First-principles data

At the HSE06 hybrid DFT level, the (100) face of tetragonal Cs2SnBr4I2 (I4/mmm, tetragonal) (t_film = 4.0 Å) shows a calculated band-gap energy of 2.61 eV. As measured, Cs2SnBr4I2 (alloy, Fm-3m) has a band gap of 1.63 eV (film, from diffuse reflectance spectra).
According to r2SCAN meta-GGA, the (100) face of tetragonal UMn4P2 (P42/mnm, tetragonal) (t_film = 3.5 Å) has a calculated band-gap energy of 0.00 eV.
At the HSE06 hybrid DFT level, the (11-20) face of rhombohedral Hf3ZrN3 (R3m, rhombohedral) (t_film = 8.0 Å) shows a calculated band-gap energy of 0.00 eV.
At the PBEsol+DMFT level, tetragonal NbW2CrN2 (P4mm, tetragonal) shows a calculated band-gap energy of 0.00 eV.
At the HSE06 hybrid DFT level, Ru4Pd2Ni2Si7Ge (Cm) shows a calculated band-gap energy of 0.00 eV.
According to HSE06 hybrid DFT, the (010) face of orthorhombic SrLaIr2Ge4 (Amm2, orthorhombic) (t_film = 8.8 Å) has a calculated band-gap energy of 0.00 eV.
According to GW (G0W0 from r2SCAN), rhombohedral platinum disulphide (PtS2) (R-3m, rhombohedral) has a calculated band-gap energy of 1.70 eV. Experiment gives PtS2 (P-3m1) a band gap of 0.95 eV.
According to HSEsol, orthorhombic ordered Hf0.7Zr0.3 (Immm, orthorhombic) has a calculated band-gap energy of 0.00 eV.